Calculated properties

Formula, Symmetry, System, Method, Remark, Result, experimental value
Ruddlesden–Popper Sr3V2O7, "I4/mmm, no. 139", -1% uniaxial strain along [001], PBEsol, -, lattice constant a 3.805 Å; lattice constant c 19.99 Å; density 5.471 g/cm³; mean distance to the nearest neighbour 2.067 Å; shortest distance from V to its first shell of neighbours 1.902 Å; longest distance from V to its first shell of neighbours 1.958 Å, "unstrained Sr3V2O7 (tetragonal, I4/mmm): a = 3.839, c = 20.25 Å (polycrystal, powder X-ray diffraction)"
orthorhombic MnRuPd2, "Pmmm, no. 47", -, PBE, not the ground state, density 10.49 g/cm³; mean distance to the nearest neighbour 2.708 Å; lattice constant a 2.759 Å; lattice constant b 3.890 Å; lattice constant c 5.444 Å; mean distance from the Ru site to its 12 nearest neighbours 2.739 Å, -
GeSb2Se2Te2, -, "sheet, +1.5% uniaxial strain along a shortest lattice vector", LAK, -, calculated band gap 0.75 eV, -
ZrTiSn2Te8, P2/m, -, PBE+D3(BJ), -, energy of formation -0.41 eV per atom, -
hexagonal Ru5Co, "P-6m2, no. 187", -, PBEsol, doubtful, density of states within about 0.2 eV of the Fermi level 0.900 states/eV per atom; largest spin moment on one atom 1.163 μB, -
orthorhombic Zr2NiZnGe2, "Immm, no. 71", -, PBEsol, -, density of states within about 0.2 eV of the Fermi level 0.409 states/eV per atom, -
rhombohedral YbMnO2, "R-3m, no. 166", -, PBE, not the ground state, volume 12.0 Å³ per atom, -
trigonal Ga2AlAs3, "P3m1, no. 156", +3% biaxial strain in the (0001) plane, GFN1-xTB (tight binding), -, lowest optical phonon at the zone centre (negative if imaginary) 45.16 cm⁻¹, -
18R-zinc monosulfide, "R3m, no. 160", +1% uniaxial strain along [0001], PBEsol, -, lattice constant a 3.778 Å; lattice constant c 56.31 Å; density 4.183 g/cm³; mean distance to the nearest neighbour 2.323 Å; shortest distance from Zn to its first shell of neighbours 2.322 Å; longest distance from Zn to its first shell of neighbours 2.334 Å, "unstrained ZnS (SiC-type polytype, c = 46.79 A, R3m): a = 3.822, c = 46.79 Å; unstrained ZnS (phase not stated): density 4 g/cm³"
trigonal elemental selenium, "P3_121, no. 152", -1.5% biaxial strain in the (0001) plane, PBE+D3(BJ), -, volume 24.0 Å³ per atom, unstrained Se (P3121): volume 26.10 Å³/atom (diffraction)
orthorhombic TiMoRuCo, "Pmmm, no. 47", -, PBE, -, density of states within about 0.2 eV of the Fermi level 1.312 states/eV per atom; mean Fermi velocity 3.509 10⁵ m/s, -
rhombohedral CsKF2, "R-3m, no. 166", at 2 GPa, PBEsol, -, lattice constant a 3.888 Å; lattice constant c 19.33 Å; density 4.135 g/cm³; mean distance to the nearest neighbour 2.710 Å; mean distance from the F site to its 6 nearest neighbours 2.767 Å, -